Computed values

formula	space group	case	experiment	method	remark	result
ReSSe3V	-	2D slab	-	DFT-PBE	-	mean distance to the closest neighbouring atom 2.427 angstrom; geometric thickness (center to center of the outermost atoms) 3.321 angstrom; a 3.239 angstrom; cell length b 5.628 angstrom; average distance between S and its 3 nearest neighbours 2.367 angstrom; average distance between Se and its 3 nearest neighbours 2.501 angstrom
Co3GdNi2	P6/mmm, No. 191	-	-	PET-OMat-S (machine-learned potential)	-	second-order elastic constant C44 58.76 GPa; frequency of the highest optical mode at Γ in the computed cell 278.6 cm^-1; ΔH_mix relative to GdCo5 (P6/mmm) and GdNi5 (P6/mmm) 15.26 meV/atom; isotropic Poisson ratio (VRH) 0.309; longitudinal sound velocity v_l (polycrystalline) 4.829 km/s; transverse elastic wave velocity in the polycrystal 2.538 km/s
CsCl-type LiPd	-	-	a = 2.977 Å (diffraction)	DFT-PBEsol	-	a 2.939 angstrom
KNbS2(11-20) slab	P63/mmc, No. 194	3.4 Å film	-	DFT-PBEsol	-	work function 3.35 eV
Bi2S3Sb2Te3	-	titanium atom occupying an antimony lattice site (TiSb) (6-fold site) in a sheet, 1 in 4	-	WC	doubtful	net magnetic moment of the simulation cell (spin only) 0.994 Bohr magnetons
HfSiTa	Amm2, No. 38	-	-	DFT-PBEsol	doubtful: the average over energy may be far from the value at the Fermi level itself, and can even change the other way	density of electronic states g(E) within roughly 0.4 eV on either side of the Fermi level 0.677 states/eV per atom
SnGeSi2O8	P1	-	-	SevenNet-0 (machine-learned potential)	-	incompressibility 38 GPa
Ti2MnFe9N3	P-3m1	-	-	MACE-MPA-0 (machine-learned potential)	-	formation energy -0.21 eV/atom
PdNiGe2	Pmn21	(100) surface, 7.1 Å film	-	DFT-r2SCAN	-	density of electronic states g(E) within roughly 0.2 eV on either side of the Fermi level 0.458 states/eV per atom
CaO9Sr2Ta3	P4/mmm, No. 123	neutral vacancy on the oxygen sublattice (VO) (site 1 of 4), 30-atom cell	-	DFT-PBEsol	-	mean radial shift ⟨Δr⟩ of the defect's first neighbours (negative if inward) -0.164 angstrom; largest atomic shift in the host crystal 0.164 angstrom
HfSeTe	P3m1, No. 156	2D slab, 1 layer	-	PBE+D3(BJ)	-	work function 4.72 eV
CaEu	P-6m2, No. 187	-	-	MACE-MPA-0 (machine-learned potential)	-	second-order elastic constant C44 7.52 GPa; isotropic Poisson ratio (VRH) 0.236; longitudinal sound velocity v_l (polycrystalline) 2.755 km/s; transverse elastic wave velocity in the polycrystal 1.619 km/s; elastic Debye temperature θ_D 152.7 K